First-principles data

[SevenNet-l3i5 (machine-learned potential)] orthorhombic TiTe (space group Pnma, no. 62): volume = 22 Å³ per atom [measured: TiTe (P63/mmc): volume = 20.34 Å³/atom (diffraction)]